Computed values

Formula	Symmetry	System	observed	Functional	Remark	Result
Lu2TaNbO8	I-4m2	-	-	HSE06@PBE	-	theoretical E$_{gap}$ 6.02 eV
hexagonal I1 Mo1 P1	P6$_3$mc, #186	two-dimensional (2D) nanosheet, thickness of 4 layers	-	DFT-LDA	doubtful	E$_{vac}$ − E$_F$ 5.38 eV
Cs2PbCdBr3Cl3	Cmmm	-	-	DFT (PBE)	-	mean nearest-neighbour (NN) distance of bromine for a coordination number of 2 2.891 Å
1T-RhTe2	P-3m1	(10-10) surface, 16.9 Å film	-	DFT (PBEsol)	doubtful	DOS near E$_F$ (about ±0.2 eV) 0.436 states/eV per atom
trigonal Ge1 S1 Se1	P3m1, #156	two-dimensional (2D) nanosheet, thickness 1 layer	-	DFT-LDA	doubtful	conduction band minimum below the vacuum level 5.57 eV
monoclinic Ba2 Ca3 Hg4 Sr1	Pm, #6	-	-	DFT (PBE)	doubtful: it relaxed to a cell whose proportions differ from the given one's by over 8%	formation enthalpy -0.56 eV per atom
tetragonal P1 Ta1	I4$_1$md, #109	(110) surface, 4.7 Å thick film	-	LAK	-	E$_{vac}$ − E$_F$ 4.54 eV
cubic Cs1 O6 Rb1 Sb2	Fm$\bar{3}$m, #225	-	-	r2SCAN+rVV10	doubtful	DOS near E$_F$ (about ±0.4 eV) 0.109 states/eV per atom
tetragonal Mo4 Ta1	I4/m, #87	-	-	AM05	-	DOS near E$_F$ (about ±0.2 eV) 0.464 states/eV per atom
hexagonal Hf1 N1	P6$_3$/mmc, #194	-	Hf1 N1 (Fm-3m): volume = 11.53 Å³/atom (diffraction)	DFT (PBE)	-	mean atomic volume 11.8 Å3/atom
orthorhombic O7 Sc3 Ta1	C222$_1$, #20	-	-	MACE-MPA-0+D3(BJ) (machine-learned potential)	-	mean atomic volume 11.7 Å3/atom
diamond cubic Si	Fd$\bar{3}$m, #227	neutral Si interstitial (Si$_{\mathrm{i}}$), supercell of 32 atoms	-	DFT (PBE)	-	greatest distance moved by any host atom 0.112 Å
2H-AlN	-	(10$\bar{1}$0) surface, 13.6 Å thick film	-	BLYP	doubtful: it includes the strain energy of another functional's geometry	surface energy γ 2.21 J/m2
monoclinic Ba1 O3 Te1	P2$_1$/m, #11	(001) surface, 6.8 Å thick film	-	MACE-MPA-0 (machine-learned potential)	-	surface energy γ 0.19 J/m2
WMo2ReSe8	Pmm2	neutral Se vacancy (next to 1 Mo and 2 W), 24-atom cell	-	GFN1-xTB (tight binding)	doubtful: it relaxed to a cell whose proportions differ from the given one's by over 8%	DOS near E$_F$ (about ±0.4 eV) 0.419 states/eV per atom
Au2O3	Fdd2	(010) surface, 6.4 Å film	-	DFT (PBE)	doubtful: it includes the strain energy of another functional's geometry	surface energy γ 1.34 J/m2
hexagonal N2 Nb1 S1 Y1	P$\bar{6}$m2, #187	-	-	PET-OMat-S (machine-learned potential)	-	modulus of rigidity (Hill average) 50.12 GPa; polycrystalline Young's modulus (Hill) 135.4 GPa; elastic stiffness coefficient c$_{11}$ 232.6 GPa; elastic stiffness coefficient c$_{12}$ 156.0 GPa; elastic stiffness coefficient c$_{13}$ 88.73 GPa; elastic stiffness coefficient c$_{33}$ 240.8 GPa
BeZnSTe	Cm	(010) surface, 9.7 Å film	-	DFT-LDA	-	ionization energy 5.83 eV
rhombohedral As2 Cu4 Sr1	R$\bar{3}$m, #166	neutral missing Cu atom (VCu) (next to 4 As and 6 Cu), 28-atom simulation cell, with respect to the elemental phases	-	PBE+D3(BJ)	doubtful: it includes the strain energy of another functional's geometry	formation energy E$_f$ 0.19 eV
orthorhombic Ag7 Au2 In2 Sn1	Amm2, #38	-	-	r2SCAN meta-GGA	doubtful: it includes the strain energy of another functional's geometry	formation enthalpy 0.04 eV per atom
tetragonal Ge5 Hf1 N8	I$\bar{4}$, #82	neutral missing N atom (VN) (next to 2 Ge and 1 Hf), 28-atom simulation cell, with respect to the elemental phases	-	DFT (PBE)	doubtful: it includes the strain energy of another functional's geometry	formation energy E$_f$ 1.07 eV
pyrite-type PtP$_2$	-	(001) surface, 11.4 Å thick film	-	HSE06@PBE	doubtful: the step to a band edge, which was taken from another method's bands, may not hold here	theoretical lowest direct bandgap 0.407 eV
YSc2N3	Immm	(010) surface, 4.7 Å film	-	DFT (PBEsol)	-	ionization energy 3.18 eV
In3 Ni2	-	(0001)-oriented slab, thickness ~10 Å, Al replacing the outermost In atoms	-	DFT (PBEsol)	-	E$_{vac}$ − E$_F$ 4.37 eV
trigonal Cd1 Hg1 S4 Zn2	P3m1, #156	-	-	DFT (PBEsol)	-	θ$_D$ from elastic constants 245.9 K
hexagonal Lu$_2$O$_3$	-	(10$\bar{1}$1) surface, 8.1 Å thick film	bulk Lu2O3 (Ia-3): band gap = 5.79 eV (optical spectra)	HSEsol	-	theoretical E$_{gap}$ 4.82 eV
rhombohedral Au6 Cd1 S3 Se3 Zr1	R3, #146	-	-	DFT (PBE)	doubtful: it includes the strain energy of another functional's geometry	mixing energy relative to Au$_6$CdZrSe$_6$ and Au$_6$CdZrS$_6$ in the R3 structure 21.05 meV/atom
Pd2SnGe	Pmn21	(100) surface, 5.4 Å film	-	DFT-LDA	-	⟨d$_{NN}$⟩ 2.493 Å; height difference between the highest and lowest nuclei in the film 3.613 Å; shortest interatomic contact 2.430 Å
Ga2AlAs3	P3m1	(11-20) surface, 8.0 Å film	-	PET-OMat-S (machine-learned potential)	-	surface energy γ 0.60 J/m2
hexagonal Nb1 S4 Sb1	P$\bar{6}$m2, #187	-	-	PBE+D3(BJ)	-	elastic stiffness coefficient c$_{33}$ 45.76 GPa; elastic stiffness coefficient c$_{44}$ 3.88 GPa
TiCrSb2	P-3m1	-	-	r2SCAN meta-GGA	doubtful	DOS near E$_F$ (about ±0.2 eV) 0.377 states/eV per atom; mean Fermi velocity ⟨v$_F$⟩ 2.797 10⁵ m/s; spin polarization near E$_F$ -18.66 %; largest local magnetic moment (spin contribution) 2.949 Bohr magnetons
monoclinic Al2 In3 N6 Sc1	C2/m, #12	-	-	DFT (PBEsol)	-	shortest interatomic contact 2.100 Å